When monoclinic TiZrS6 (space group Pm, monoclinic) is calculated with PBE+D3(BJ), the atomic volume is 19.0 Å^3/atom.
When hexagonal GeSb (space group P6_3/mmc, hexagonal) is calculated with GGA-PBE, the atomic volume is 24.9 Å^3/atom.
We ran PBE+D3(BJ) on rhombohedral GaP (space group R-3m, rhombohedral) and found that its atomic volume is 20.7 Å^3/atom. In experiments on GaP (F-43m), the volume is 20.24 Å³/atom (diffraction).
We ran GGA-PBE on rhombohedral Pb3Si5 (space group R3m, rhombohedral) and found that its atomic volume is 28.0 Å^3/atom.
When In2AsP (space group P-4m2) is calculated with LDA, the atomic volume is 26.0 Å^3/atom.
When Nb2Mo2SeS5 (space group Pm) is calculated with GGA-PBE, the atomic volume is 17.7 Å^3/atom.
We ran GGA-PBEsol on tetragonal InScYN3 (space group I4mm, tetragonal) and found that its atomic volume is 12.7 Å^3/atom.
We ran SevenNet-0 (machine-learned potential) on orthorhombic AlGaIn3P5 (space group Imm2, orthorhombic) and found that its atomic volume is 24.0 Å^3/atom.
When AlBNP (space group P3m1) is calculated with GGA-PBE, the atomic volume is 11.6 Å^3/atom.
We ran rigid-ion Morse (force field) on monoclinic ZnMg5O6 (space group C2/m, monoclinic) and found that its atomic volume is 9.4 Å^3/atom.
We ran r²SCAN on orthorhombic In3P2As (space group Imm2, orthorhombic) and found that its atomic volume is 26.6 Å^3/atom.
We ran GGA-PBEsol on Ti3ZrO8 (space group P-42m) and found that its atomic volume is 10.0 Å^3/atom.